Simulation summary

Compound  Symmetry  Case  observed  Functional  Calculated E_g [eV]
rocksaline MgMoN2  -  [0001] axis strained uniaxially by +1%  -  r2SCAN  0.9
monoclinic TiSe2 (titanium diselenide)  P2_1/c  -  TiSe2 (1T, normal state (1x1x1), P-3m1): band gap 0.08 eV (300 K, ARPES)  LAK  0.4
AuO2F6  P-1  at 2 GPa  -  HSE06+D3(BJ)  2.2
tetragonal Fr2LiScBr2Cl4  I4/mmm  -  -  HSE06  4.9